hexagonal SrRuGe3 (strontium ruthenium germanide) (space group P63/mmc), neutral germanium vacancy, 30-atom cell / r²SCAN (remark: doubtful: the average over energy may be far from the value at the Fermi level itself, and can even change the other way) / density of states within about 0.4 eV of the Fermi energy: 0.356 states/eV per atom
triclinic Fe4PdNi7 intermetallic (space group P-1) / PET-OMat-S (machine-learned potential) / enthalpy of formation: -0.03 eV per atom
Ta5Rh (space group Cmmm), neutral Rh-on-Ta antisite (next to 2 Rh and 12 Ta), 36-atom cell / r²SCAN / density of states within about 0.4 eV of the Fermi energy: 0.753 states/eV per atom
Sr2Ir3Rh (space group R-3m), neutral Sr vacancy, 24-atom cell / HSE06 / density of states within about 0.4 eV of the Fermi energy: 0.602 states/eV per atom
monoclinic HfV2O6 (hafnium vanadium oxide) (space group C2/m), (110) slab, 12.9 Å film / r²SCAN / valence band maximum below the vacuum level: 5.33 eV
trigonal Hf2ZrSnSe8 (hafnium zirconium tin selenide) (space group P3m1), arsenic atom occupying a selenium lattice site (site 3 of 8), 1 in 24 / rMS-RPBEl / calculated energy of the lowest unoccupied state relative to the highest occupied state: 0.000 eV
cubic Ti6SnPb intermetallic (space group F4132) / HSE06 / density of states within about 0.4 eV of the Fermi energy: 0.967 states/eV per atom
Mg3Y3PtCuZn (space group P3), neutral Pt-on-Mg antisite, 27-atom cell / r2SCAN+SOC / density of states within about 0.4 eV of the Fermi energy: 0.701 states/eV per atom
tetragonal Mg4Pt5Al intermetallic (space group P4/mmm), gallium atom occupying an aluminum lattice site, 1 in 4 / HISS / density of states within about 0.4 eV of the Fermi energy: 0.193 states/eV per atom
tetragonal ordered CuS0.5Te0.5 (110) surface (space group I-42d), 5.8 Å film / GGA-PBEsol / density of states within about 0.2 eV of the Fermi energy: 0.664 states/eV per atom
IrRhZnGa (space group F-43m), (110) surface, 4.2 Å film / HSE06 / work function: 4.83 eV
rock-salt CaO, germanium atom occupying an oxygen lattice site, 12.5% Ge / HSE06 / calculated energy of the lowest unoccupied state relative to the highest occupied state: 0.000 eV / total magnetization of the cell: 2 μ_B / maximum local spin moment: 0.749 μ_B
orthorhombic Li2MnBr4 (lithium manganese bromide) (space group Cmmm), platinum atom occupying a lithium lattice site, 1 in 8 / LDA (remark: doubtful: it includes the strain energy of another functional's geometry) / substitution energy E_sub: 5.67 eV
orthorhombic MgMnHfSe4 (magnesium manganese hafnium selenide) (space group Imma), neutral hafnium-on-manganese antisite, 28-atom cell, from the pure elements / r²SCAN (remark: doubtful: it includes the strain energy of another functional's geometry) / energy of formation: -0.66 eV
tetragonal Cr3Al4 intermetallic (space group I4/mmm) / HSE06 (remark: doubtful: it includes the strain energy of another functional's geometry) / enthalpy of formation: 0.20 eV per atom
orthorhombic Al4CO4 (space group Cmc21), arsenic atom occupying an aluminum lattice site (site 3 of 3), 1 in 16 / B1WC / calculated max. energy gap near EF: 4.407 eV / calculated energy of the lowest unoccupied state relative to the highest occupied state: 4.407 eV
rhombohedral Al2InBAs4 (11-20) surface (space group R3m), 3.9 Å film / HSE12 / calculated minimum direct band gap: 2.591 eV
Al2MgO4 spinel, platinum atom occupying a magnesium lattice site, 1 in 8 / r2SCAN+rVV10 (remark: doubtful: it includes the strain energy of another functional's geometry) / substitution energy E_sub: 9.22 eV
tetragonal SrGe3 (strontium germanide) (space group I4/mmm), gallium atom occupying a germanium lattice site (site 2 of 2), 1 in 24 / GGA-PBEsol / substitution energy E_sub: -0.04 eV
monoclinic Sc4AuSe3 (scandium gold selenide) (space group P2/c), neutral selenium-on-scandium antisite (next to 1 Au and 5 Se), 32-atom cell / HSE06 / density of states within about 0.4 eV of the Fermi energy: 0.371 states/eV per atom
Ti2FeRh5B2 (space group P4/mbm), neutral Rh vacancy (4-fold site), 40-atom cell, from the pure elements / HSE06 (remark: doubtful: it includes the strain energy of another functional's geometry) / energy of formation: 2.48 eV
Ti3Pd (space group Pm-3n), Cd substituting for Pd, 1 in 8 / HSE06 / substitution energy E_sub: 1.61 eV
tetragonal BaGa4 intermetallic (space group I4/mmm) / r²SCAN / lattice parameter a: 4.571 Å / c: 10.70 Å / crystal density: 6.180 g/cm3 / mean distance to the closest neighbouring atom: 2.805 Å / minimum atomic pair distance r_min: 2.603 Å [measured: a = 4.56, c = 10.81 Å (diffraction)]
tetragonal TiNi9Si2 (titanium nickel silicide) (space group P4/mmm), neutral titanium vacancy, 48-atom cell / r²SCAN / mean outward relaxation of the nearest neighbours around the defect: -0.039 Å / largest displacement of a host atom: 0.078 Å
cubic CdO (cadmium oxide) (space group Fm-3m), (001) slab, 11.8 Å film / LDA (remark: doubtful: it includes the strain energy of another functional's geometry) / specific surface energy: 0.90 J/m2 [measured: CdO (Fm-3m): mean surface energy 0.5 J/m² (rough surface enthalpy from heat of dissolution of powder, heat of solution calorimetry)]
trigonal HfTiInN (hafnium titanium indium nitride) (space group P-3m1) / BEEF-vdW / density of states within about 0.2 eV of the Fermi energy: 0.434 states/eV per atom
Sc3Ru2Pt, (101) film, about 12 Å thick ({310} on the underlying cubic axes) / HSE06 / calculated Eg: 0.00 eV
orthorhombic SrAg5Al7 intermetallic (space group Imm2) / r²SCAN / lattice parameter a: 5.500 Å / unit-cell parameter b: 9.315 Å / c: 9.186 Å
MgBePb2P4 (space group I-4) / r²SCAN / enthalpy of formation: -0.14 eV per atom
tetragonal YRh2GaSi (yttrium rhodium gallium silicide) (space group P4/nmm), hafnium atom occupying an yttrium lattice site, 1 in 8 / r2SCAN+SOC (remark: doubtful: it includes the strain energy of another functional's geometry) / substitution energy E_sub: 1.01 eV
SrPdNiSb2 (space group P4/nmm), (100) surface, 9.0 Å film / LDA / calculated Eg: 0.00 eV
monoclinic BaAu12 intermetallic (space group C2/m), indium atom occupying a gold lattice site (site 2 of 3), 1 in 24 / TM (remark: doubtful: it includes the strain energy of another functional's geometry) / substitution energy E_sub: -0.51 eV